First-principles data

Compound, Space group, Case, Functional, Atomic volume [Å³/atom], observed
Ca2AuN, Fm-3m, at 5 GPa, DFT-r2SCAN, 17.8, Ca2AuN (Cmcm) at ambient pressure: volume = 19.89 Å³/atom (diffraction)
InAlN2, P-6m2, under 4 GPa, PET-MAD-S 1.6 (machine-learned potential), 12.3, -
RuCuAl12, Amm2, under 5 GPa, DFT-PBEsol, 14.9, -
LuGaSn, Imma, -, revPBE, 24.2, -
TiTaNbN3, Imm2, -0.5% axial strain in the [010] direction, PET-MAD-S 1.6 (machine-learned potential), 10.3, -
Cs2ZrF4Br2, P4/mmm, -1% uniaxial strain along [001], DFT-PBEsol, 25.2, -
CdHgSSe, R3m, -, DFT (LDA), 26.1, -
ZrTiO4 (zirconium titanate), C2/m, (001)-plane biaxial strain: -0.5%, PET-MAD-S 1.6+D3(BJ) (machine-learned potential), 12.7, -
Cs3Cu8Se6, C2/m, (001)-plane biaxial strain: +1%, DFT-PBEsol, 21.9, unstrained Cs3Cu8Se6 (C2/m): volume = 22.98 Å³/atom (diffraction)
NaLi3H8N4, C2, -, DFT-PBE, 9.3, -
tetragonal Ruddlesden-Popper Sr3Hf2O7, -, (001)-plane biaxial strain: -1.6%, DFT-PBE, 14.7, -
TlCuMnO2, Pnma, -, PBE+U, 16.8, -
Ge3Sn, P-4m2, +2% biaxial strain in the (100) plane, GFN1-xTB (tight binding), 26.6, -
La2YAl3O9, P-3m1, -0.8% axial strain in the [11-20] direction, DFT-PBE, 10.8, -
Ti4Mo4C5, Cm, (010)-plane biaxial strain: +1%, DFT-r2SCAN, 12.2, -
Ti2Nb2MoC5, R-3m, -, DFT-PBE, 10.7, -